r2SCAN gives Na2S5 (R-3) a density of 1.73 g/cm³ and a cohesive energy of 2.93 eV/atom. In experiments on Na2S5 (Pnma), the density is 2.08 g/cm³.
r2SCAN predicts that Li2GeSe3 (Cmc21, no. 36) has a formation energy of -0.9 eV per atom.
isotropic Eliashberg theory in r2SCAN predicts that Nb2TiCN2 (P-3m1, no. 164) has a superconducting temperature by isotropic Eliashberg theory of 26.1 K.
r2SCAN+rVV10 predicts that ThLaN2Br (C2/m, no. 12) has a volume of 22 Å³ per atom.
PBE gives AgSr (Cmcm, no. 63) a density of 5.03 g/cm³, an energy above competing phases of -37 meV/atom, a cohesive energy of 2.39 eV/atom and a states at Fermi level of 0.63 per eV per atom. Measurements on AgSr (orthorhombic, Pnma) find a density of 5.13 g/cm³ (X-ray diffraction).
r2SCAN+rVV10 gives Ge4Te3Se (R3m) a hole mass in the heaviest direction of 0.22 mₑ, a holes' distance to the next band at their edge of 0.29 eV, an electrons' least distance to the next band, among the states near their edge of 0.24 eV, a holes' least distance to the next band, among the states near their edge of 0.18 eV and a complexity factor of the holes of 7.6.
r2SCAN gives ZrRe2H4 (I41/a) a magnetic moment of 0.0 μB per atom.
r2SCAN predicts that LiAl3 (I4/mmm) has a magnetic moment of 0.0 μB per atom.
r2SCAN+rVV10 predicts that Cu2CsBr3 (Cmcm, no. 63) has a volume of 28 Å³ per atom. Experiment gives it a volume of 29.52 Å³/atom (diffraction).
r2SCAN gives ZrAs2 (Pnma) a calculated band gap of 0.0 eV.
r2SCAN, for the best-conducting or the mean polarisation gives B2 RuTi (remark: above a zero of ε1 at 0.80 eV that is too damped to count) an energy of the lowest plasmon for the best-conducting or the mean polarisation of 10.93 eV.
HSE06+D3 predicts that AlGeSe (R-3m, no. 166) has a volume of 23 Å³ per atom.
r2SCAN+rVV10 gives Ba2OI2 (Ibam, no. 72) a magnetic moment of 0.0 μB per atom.
r2SCAN+rVV10 predicts that TmAgGe2S4 (Pm, no. 6) has a formation energy of -0.9 eV per atom.
PBEsol gives potassium hexafluoroplumbate(IV) (P-31c, no. 163) a magnetic moment of 0.0 μB per atom.
r2SCAN gives neodymium dititanate (P-1, no. 2) a density of 6.05 g/cm³ and an energy above competing phases of 11 meV/atom. Experiment gives Nd2Ti2O7 (P21/m) a density of 5850 kg/m³, or 5.85 g/cm³.
PBE gives Sn3In4Ca (P4/mmm, no. 123) a calculated band gap of 0.0 eV.
r2SCAN+rVV10 gives TaZr2KS6 (P-31m, no. 162) a density of 3.79 g/cm³, an energy above competing phases of 56 meV/atom and a cohesive energy of 5.59 eV/atom.
r2SCAN, from the optical spectrum predicts that CaIr2In7 (I4/mmm) has a plasma energy of the free electrons of 5.35 eV.
HSE06 predicts that Br5Cl (C2, no. 5) has a calculated least direct gap of 2.25 eV.
r2SCAN+rVV10 predicts that AgAcTe2 (P-421m, no. 113) has a density of 6.80 g/cm³, an energy above competing phases of 130 meV/atom and a cohesive energy of 4.14 eV/atom.
r2SCAN gives In4Sr (Imma, no. 74) a share of sunlight that a flat surface absorbs of 22 %, a plasmonic quality −ε1/ε2 at 350 nm of 1.33, a reflectance at 350 nm of 69 %, a transmittance of daylight through a film 10 nm thick of 21 % and a contrast of the reflectance between polarisations at 350 nm of 18 points.
G0W0 with spin-orbit coupling predicts that ScRa2AsO6 (Fm-3m, no. 225) has a calculated band gap of 4.8 eV.
r2SCAN+rVV10 gives ordered CaGa0.5Al0.5Si (P-6m2, no. 187) a formation energy of -0.5 eV per atom.
r2SCAN+rVV10 gives TlSbO2 (C2/c, no. 15) (remark: without LO-TO splitting) a highest zone-center phonon of 606 cm⁻¹.
r2SCAN+rVV10 predicts that HfPbS3 (Pnma, no. 62) has a density of 6.81 g/cm³, an energy above competing phases of -17 meV/atom and a cohesive energy of 5.17 eV/atom. Measurements on it find a density of 6.84 g/cm³ (orthorhombic, X-ray density).
r2SCAN predicts that w-boron nitride has a magnetic moment of 0.0 μB per atom.
r2SCAN+rVV10 predicts that Ga3Hg2Ag3Se8 (P2, no. 3) has a magnetic moment of 0.0 μB per atom.
r2SCAN+rVV10 gives Sn2NaF5 (I4/mmm, no. 139) a density of 4.76 g/cm³, an energy above competing phases of 35 meV/atom and a cohesive energy of 4.14 eV/atom. When Sn2NaF5 (tetragonal) is measured, the density is 4.24 g/cm³ (293 K).
r2SCAN, of the electrons alone, at long wavelengths gives Rb2SnF6 (P-3m1) a refractive index of 1.449 and a birefringence of 0.015.
r2SCAN gives Tl3AsO4 (P63) an electronic permittivity by r2SCAN of 4.76.
vdW-DF3-opt2 gives PbBi2CdO6 (R3) a formation energy of -1.2 eV per atom.